Computed values

In experiments on unstrained ZnMoO4 (P2/c), the highest zone-centre phonon is 878 cm⁻¹ (powder, FT-Raman). With MACE-MPA-0 (machine-learned potential), we obtain for zinc molybdate (#13) (uniaxial [001] strain of +3%) (remark: without LO-TO splitting) a highest zone-center phonon frequency of 816 cm⁻¹.

In experiments on HfS2 (P-3m1) at ambient pressure, the highest zone-centre phonon is 336 cm⁻¹ (single crystal, Raman scattering). With vdW-DF2, we obtain for HfS2 (R-3m) (at 1 GPa) (remark: without LO-TO splitting) a highest zone-center phonon frequency of 319 cm⁻¹.

Calculations on TaVCu6Zn4 (#139) (under +3.6% shear between [110] and [001]) with DFT-r2SCAN (remark: without LO-TO splitting) yield a highest zone-center phonon frequency of 281 cm⁻¹.

In the lab, unstrained BP (zinc blende, F-43m) shows a highest zone-centre phonon of 794 cm⁻¹ (300 K, Raman scattering). With GFN1-xTB (tight binding), we obtain for cubic boron phosphide (uniaxial [001] strain of -0.8%) (remark: without LO-TO splitting) a highest zone-center phonon frequency of 787 cm⁻¹.